First-principles data

Task: estimate the HSE06 result for rhombohedral Bi2 O6 Sc1 Ti1 (space group R3, no. 146).
Answer: volume 12.9 Å³ per atom

Task: estimate the rev-vdW-DF2 result for tetragonal Br2 Ca3 Fe2 O5 (space group I4/mmm, no. 139) (remark: doubtful).
Answer: volume 15.1 Å³ per atom

Task: estimate the r2SCAN result for rhombohedral Ag3 Pt2 Ti3 (space group R-3m, no. 166).
Answer: volume 16.3 Å³ per atom

Task: estimate the HSE06 result for trigonal Al2 C2 Cr3 Mo1 (space group P3m1, no. 156) (-0.5% (10-10) biaxial strain).
Answer: volume 11.2 Å³ per atom

Q: What does PBEsol give for tetragonal Nb1 Se4 Y1 (space group I41/a, no. 88) (at 6 GPa)?
A: The volume is 22.8 Å³ per atom.

Task: estimate the PET-OMat-S (machine-learned potential) result for CsMnBr3 (space group P63/mmc) (-1% biaxial strain in the (0001) plane) (remark: not the ground state).
Answer: volume 34.4 Å³ per atom
Experimentally, unstrained CsMnBr3 (P63/mmc) has a volume of 32.76 Å³/atom (diffraction).

Task: estimate the PBEsol result for rhombohedral C1 Cr1 Ti1 (space group R3m, no. 160).
Answer: volume 11.2 Å³ per atom

Q: What does LDA give for orthorhombic Br2 Na1 O4 P3 (space group Amm2, no. 38) (remark: doubtful: it relaxed to a cell whose proportions differ from the given one's by over 8%)?
A: The volume is 13.8 Å³ per atom.